Simulation summary

rhombohedral LaAlO3 [R-3c], H substituting for O, 1 in 24 | SCAN+rVV10 | calculated maximum bandgap in the neighbourhood of the Fermi energy: 4.225 eV | calculated gap between the highest occupied and lowest unoccupied levels: 0.000 eV [lab value: undoped LaAlO3 (perovskite, R-3c): band gap = 5.6 eV]
Cs4RbCuO2Se [P4/mmm], F-on-O substitution, substituted fraction x = 1/8 | DSH (remark: doubtful: the run may have ended in a false, metastable or unconverged electronic or spin state) | calculated maximum bandgap in the neighbourhood of the Fermi energy: 1.757 eV | largest on-site spin moment: 0.371 μ_B
Ca2TeCl2 [P-3m1], Sb-on-Te substitution, substituted fraction x = 1/6 | HSE06 (remark: doubtful: a hybrid seldom loses a moment, so this one has probably kept a false state from its start) | calculated maximum bandgap in the neighbourhood of the Fermi energy: 2.523 eV | calculated gap between the highest occupied and lowest unoccupied levels: 0.000 eV | total magnetization of the cell: 0.000 μ_B | largest on-site spin moment: 0.000 μ_B
NaBa4CuC2O10 [I-42m], neutral native Ba interstitial, 36-atom supercell | rev-vdW-DF2 (remark: doubtful) | calculated maximum bandgap in the neighbourhood of the Fermi energy: 1.863 eV
Sr5O4 [I4/m] | HSE06 | calculated maximum bandgap in the neighbourhood of the Fermi energy: 2.461 eV | calculated gap between the highest occupied and lowest unoccupied levels: 0.570 eV
CrI3 [P-31m], neutral missing I atom, 24-atom supercell | HSE06+D3(BJ) (remark: doubtful) | calculated maximum bandgap in the neighbourhood of the Fermi energy: 0.570 eV [lab value: undoped CrI3 (phase not stated): optical gap = 1.3 eV (single crystal, 1.5 K, absorption edge, in saturating magnetic field, optical absorption)]
ordered Ga0.8Al0.2N [Imm2], B-on-Ga substitution (site 2 of 2), 12.5% B substitution | HSE06 | calculated maximum bandgap in the neighbourhood of the Fermi energy: 3.717 eV | calculated gap between the highest occupied and lowest unoccupied levels: 3.717 eV [lab value: Ga0.8Al0.2N (alloy, P63mc): optical gap = 3.88 eV (film, n-type, on sapphire, from transmission cut-off near 320 nm, nominal composition, optical transmission)]
Ba4AsSe2Cl [P2/m] | BLYP | calculated maximum bandgap in the neighbourhood of the Fermi energy: 0.606 eV | calculated gap between the highest occupied and lowest unoccupied levels: 0.606 eV
Sn3PtS4Se4 [Pm] | LDA | calculated maximum bandgap in the neighbourhood of the Fermi energy: 0.549 eV | calculated gap between the highest occupied and lowest unoccupied levels: 0.549 eV
orthorhombic CsMnO4 [Pnma], Fe substituting for Mn, 1 in 4 | HSE06 | calculated maximum bandgap in the neighbourhood of the Fermi energy: 2.022 eV | calculated gap between the highest occupied and lowest unoccupied levels: 2.022 eV | total magnetization of the cell: 1 μ_B | largest on-site spin moment: 0.844 μ_B
Cu2GaAlTe4 [I-4] | r2SCAN+D3(BJ)-ATM | calculated maximum bandgap in the neighbourhood of the Fermi energy: 0.994 eV | calculated gap between the highest occupied and lowest unoccupied levels: 0.994 eV [lab value: Cu2GaAlTe4 (alloy, I-42d): band gap = 1.42 eV (nanostructure)]
LaCuOTe [P4/nmm], As substituting for Te, 1 in 8 | HSE06 | calculated maximum bandgap in the neighbourhood of the Fermi energy: 1.995 eV | calculated gap between the highest occupied and lowest unoccupied levels: 0.000 eV [lab value: undoped LaCuOTe (P4/nmm): band gap = 2.31 eV (298 K, bulk)]
chalcopyrite MgSiAs2, Y-on-Mg substitution, substituted fraction x = 1/16 | r2SCAN+D3(BJ) (remark: doubtful: the moment doesn't fit the electron count, so bands are partly filled on this k-mesh) | calculated maximum bandgap in the neighbourhood of the Fermi energy: 1.487 eV | calculated gap between the highest occupied and lowest unoccupied levels: 0.000 eV [lab value: undoped MgSiAs2 (I-42d): optical gap = 1.83 eV (at an unstated temperature)]
ordered Mg0.5Hg0.5Se [P1] | HSE06 | calculated maximum bandgap in the neighbourhood of the Fermi energy: 1.709 eV | calculated gap between the highest occupied and lowest unoccupied levels: 1.709 eV
Ga8P3As3Sb2 [Amm2], Cd-on-Ga substitution (next to 4 As), substituted fraction x = 1/16 | TASK | calculated maximum bandgap in the neighbourhood of the Fermi energy: 1.063 eV | calculated gap between the highest occupied and lowest unoccupied levels: 0.000 eV
HfPt2S2Se4 [P3m1] | HSE06+D3(BJ) | calculated maximum bandgap in the neighbourhood of the Fermi energy: 0.707 eV | calculated gap between the highest occupied and lowest unoccupied levels: 0.707 eV